Computed values

[r²SCAN] monoclinic B2 Be2 Fe1 (C2/m): formation enthalpy = 0.03 eV/atom
[r²SCAN] tetragonal ordered Ge0.25Si0.75 (P-4m2): formation enthalpy = 0.01 eV/atom
[r²SCAN] tetragonal Hf1 O5 Sr3 (P-4n2): formation enthalpy = -3.31 eV/atom
[r²SCAN] hexagonal C5 Hf1 W4 (P6_3/mmc): formation enthalpy = -0.28 eV/atom
[r2SCAN+U] orthorhombic Co1 Cu2 O5 Sc1 (Cmce): formation enthalpy = -1.76 eV/atom
[r2SCAN+U] LaNiInRuO6 (P4/nmm): formation enthalpy = -1.80 eV/atom
[r²SCAN] triclinic Al1 B3 Ga2 (P-1), treated as non-magnetic: formation enthalpy = 0.05 eV/atom
[r²SCAN] monoclinic B2 O6 Sc1 Y1 (C2): formation enthalpy = -3.23 eV/atom
[r2SCAN+U] TiRu2O6 (Pnnm): formation enthalpy = -1.92 eV/atom
[r²SCAN] Co2RuGa4 (P4/mmm): formation enthalpy = -0.23 eV/atom
[r2SCAN+rVV10] tetragonal Ag2 Sn1 Zn1 (P4/mmm): formation enthalpy = 0.08 eV/atom
[r²SCAN] trigonal In1 N3 Sc2 (P-3m1): formation enthalpy = -1.40 eV/atom
[r2SCAN+rVV10] monoclinic Au4 Bi2 S1 (Pm): formation enthalpy = -0.06 eV/atom
[HSEsol] cubic Ca1 Cs6 Sn8 (Pa-3): formation enthalpy = -0.34 eV/atom
[r²SCAN] MnPt2 (P4/mmm): formation enthalpy = -0.53 eV/atom
[r²SCAN] tetragonal Ag2 Mg3 (I4/mmm), treated as non-magnetic: formation enthalpy = -0.17 eV/atom
[r²SCAN] orthorhombic Lu1 O3 Rh1 (Pnma): formation enthalpy = -2.40 eV/atom; vs experimental value: formation enthalpy = -1180 kJ/mol (at 298 K, by a solid-electrolyte electrochemical cell)
[r²SCAN] monoclinic Cr2 In1 Nb3 (Pm): formation enthalpy = 0.11 eV/atom
[r2SCAN+rVV10] rhombohedral Ba1 Sb2 Sn2 (R-3m): formation enthalpy = -0.54 eV/atom
[r2SCAN+rVV10] triclinic B2 Cl1 O4 Pr1 (P-1): formation enthalpy = -2.96 eV/atom
[r2SCAN+rVV10] rhombohedral Cr1 H3 (R-3c): formation enthalpy = 0.09 eV/atom
[HSEsol] orthorhombic Cs2 Nb1 Rb1 Se4 (P2_12_12_1): formation enthalpy = -1.29 eV/atom
[r²SCAN] tetragonal Ca1 Co2 La1 N2 (P-4m2): formation enthalpy = -0.76 eV/atom
[r2SCAN+rVV10] orthorhombic As3 Au5 Fe2 (Fmmm): formation enthalpy = 0.17 eV/atom
[r²SCAN] Ti2NiAl3 (P63/mmc): formation enthalpy = -0.54 eV/atom
[r²SCAN] monoclinic In1 Nb1 O3 (P2_1/c): formation enthalpy = -2.32 eV/atom
[r2SCAN+rVV10] NbNi3Se5 (Pmn21): formation enthalpy = -0.54 eV/atom
[r2SCAN+rVV10] triclinic Al1 Bi2 Nd1 (P-1): formation enthalpy = -0.55 eV/atom
[r2SCAN+rVV10] ScNbOSe3 (P-1): formation enthalpy = -1.82 eV/atom
[r2SCAN+U] beta-PtO2 (Pnnm): formation enthalpy = -0.72 eV/atom; vs experimental value: PtO2 (phase not stated): formation enthalpy = -134 kJ/mol (298 K)
[r²SCAN] monoclinic N5 Nb1 Sr1 Zr2 (P2_1/c): formation enthalpy = -1.49 eV/atom
[vdW-DF3-opt2] hexagonal Bi2Ge2Te5: formation enthalpy = -0.16 eV/atom; vs experimental value: formation enthalpy = -210 kJ/mol (powder, 298 K, EMF of concentration cells)